First-principles data

In2PSb (P3m1, #156); DFT (LDA) (remark: doubtful: it includes the strain energy of another functional's geometry); formation energy: -0.09 eV per atom
MgBi2F8 (C2/m, #12); rVV10; V/N: 14.6 Å³/atom
Al3PSb2 (I-4m2); DFT-r2SCAN; lowest zone-center optical phonon frequency (negative if imaginary): 67.28 cm^-1; lattice thermal conductivity at 300 K, averaged over x, y and z: 32.90 W m⁻¹ K⁻¹; κL (⊥ c, 300 K): 36.65 W m⁻¹ K⁻¹; orientation-averaged phonon thermal conductivity at 300 K for isotopically pure material: 33.73 W m⁻¹ K⁻¹
Cu4TiTe4 (I-42m), -0.75% uniaxial strain along [110]; DFT-PBEsol (remark: without LO-TO splitting); maximum zone-center phonon frequency (no LO-TO splitting): 283 cm^-1
ZnCu (P-6m2, #187); DFT (LDA); calculated bandgap: 0.00 eV [experimental value: ZnCu (Pm-3m): band gap = 0 eV (metallic, no gap)]
B4PAs2Sb (R3m, #160), +1% biaxial strain in the (11-20) plane; r2SCANh; V/N: 14.4 Å³/atom
NiSnO2 (P63/mmc, #194); DFT-r2SCAN (remark: not the ground state; without LO-TO splitting); maximum zone-center phonon frequency (no LO-TO splitting): 494 cm^-1
NbRh2Hg (I4/mmm, #139); DFT-PBEsol; lowest zone-center optical phonon frequency (negative if imaginary): 101.0 cm^-1
Zn3GaAlS6 (R3m, #160); MACE-MPA-0 (machine-learned potential); formation energy: -0.78 eV per atom
La2YCu3O6 (C2/m, #12); optB86b-vdW; calculated bandgap: 2.55 eV
LiCu3 (Pm-3m, #221), +2.4% shear strain between [110] and [001]; DFT-r2SCAN; lowest zone-center optical phonon frequency (negative if imaginary): 170.9 cm^-1
AlP (P42/mnm); DFT (LDA); total energy per atom referenced to the zinc-blende (B3) structure: 75.12 meV atom⁻¹
AuZnIn2 (P63/mmc, #194); DFT-PBEsol (remark: without LO-TO splitting); maximum zone-center phonon frequency (no LO-TO splitting): 178 cm^-1
Pd2Pt2Al (C2/m, #12); DFT-PBEsol (remark: without LO-TO splitting); maximum zone-center phonon frequency (no LO-TO splitting): 238 cm^-1
MgZr3C (Pm-3m, #221); PET-MAD-S 1.6 (machine-learned potential); bulk modulus B0: 118 GPa
YTlSnI6 (P312); GW (G0W0 from HSE06); calculated minimum direct energy gap: 4.368 eV
MgHgZnTe3 (Pmm2, #25); M06-SX; calculated minimum direct energy gap: 1.606 eV
CaAuCuGe2 (I-4m2); DFT-r2SCAN; electronic density of states near the Fermi level (within about 0.2 eV): 0.295 states/eV per atom
Hg2Ag3 (C2/m, #12), on the lattice of Au2Ag3; DFT-PBEsol; electronic density of states near the Fermi level (within about 0.2 eV): 0.257 states/eV per atom
Pd5AgSe (P4/mmm, #123); DFT (LDA); V/N: 15.4 Å³/atom
In3Ga3SbAs5 (Pmm2); DFT-PBEsol (remark: without LO-TO splitting); maximum zone-center phonon frequency (no LO-TO splitting): 239 cm^-1
Ga4Al3Sb7 (R3m, #160); DFT-r2SCAN (remark: without LO-TO splitting); maximum zone-center phonon frequency (no LO-TO splitting): 330 cm^-1
Hf2CAl (R3m, #160); DFT-r2SCAN; electronic density of states near the Fermi level (within about 0.2 eV): 0.275 states/eV per atom; mean Fermi velocity ⟨vF⟩: 5.679 10⁵ m/s; Drude ħω_p (rms average over x, y and z): 3.949 eV; bare in-plane plasma frequency ωp,ab: 4.747 eV; c-axis Drude plasma frequency: 1.312 eV; orientation-averaged ρλ product: 21.46 10⁻¹⁶ Ω m²
Y2Sc2Se3S (Pm, #6); DFT-r2SCAN; average bond length from Se to its 6 closest atoms: 2.836 angstrom; average bond length from S to its 6 closest atoms: 2.662 angstrom
ScInAlN3 (P3m1, #156), +2% biaxial strain in the (0001) plane; OFR2; elastic strain energy: 12.32 meV atom⁻¹; half-trace of the in-plane stress tensor (compression negative): 9.188 GPa
Mg3HgS4 (P-43m, #215), at 1 GPa; GAM; V/N: 23.6 Å³/atom
orthorhombic V2O5 (Pmmn, #59), +3% biaxial strain in the (100) plane; DFT-r2SCAN (remark: without LO-TO splitting); maximum zone-center phonon frequency (no LO-TO splitting): 1059 cm^-1 [experimental value: unstrained V2O5 (Pmmn): highest zone-centre phonon = 992 cm⁻¹ (Raman spectroscopy)]
YIn3GaN5 (R3m, #160); PET-OMat-S (machine-learned potential); V/N: 15.7 Å³/atom
Ba2CaSbBr2Cl (P4/mmm, #123); MS1; V/N: 40.8 Å³/atom
Y2IrSi2 (P4/mbm, #127); AM05; V/N: 18.4 Å³/atom
BaPdLi2 (R-3m, #166); r2SCAN+SOC; V/N: 25.4 Å³/atom
CaMg2H6 (P4/mmm, #123); DFT (LDA); static dielectric constant ε0: 12.6